First-principles data

According to HSE03, Nb2Ta2CN2 in Imm2 has a volume of 11.9 A^3/atom.

According to LAK, anti-Ruddlesden-Popper Ca4Sb2O in I4/mmm has a calculated lowest direct bandgap of 1.604 eV.

At the mBEEF level, LiGaSi (lithium gallium silicide) in P6_3/mmc, hexagonal shows a volume of 18.5 A^3/atom. When LiGaSi (F-43m) is measured, the volume is 18.83 Å³/atom (diffraction).

According to vdW-DF-cx, intermetallic SrIn3 in R-3m, rhombohedral (remark: doubtful: it relaxed to a cell whose proportions differ from the given one's by over 8%) has a calculated energy gap of 0.00 eV.

At the AM05 level, intermetallic ScMgAu2 in P4/mmm, tetragonal shows a calculated energy gap of 0.00 eV.

At the r2SCAN level, ordered Ga0.5Al0.5BN2 in R3m, rhombohedral (at 3 GPa) shows a change in cell volume of -1.142 %.

At the LDA (VWN) level, intermetallic Ta2TiMo9 in Immm, orthorhombic shows a DOS near EF (about ±0.4 eV) of 0.592 states/eV per atom.

According to SCAN+rVV10, Nb2PdS4Se2 in C2/m, monoclinic has a heat of formation of -0.95 eV atom⁻¹.

At the r2SCAN level, hexagonal lanthanum oxide in P-3m1, trigonal (-0.75% uniaxial strain along [1-100]) shows an average strain perpendicular to the loading direction of 0.330 %.

According to LDA, Hg3ZnSe4 in I-42m has a volume of 26.4 A^3/atom.

According to r2SCAN, intermetallic Au3AgCu2 in P4/mmm, tetragonal (on the lattice of Pd3AgCu2) has a bulk resistivity at room temperature of 2.2 μΩ-cm.

At the HSE06 level, ordered AlP0.5Sb0.5 in P3m1, trigonal (at 2 GPa) shows a calculated energy gap of 1.00 eV.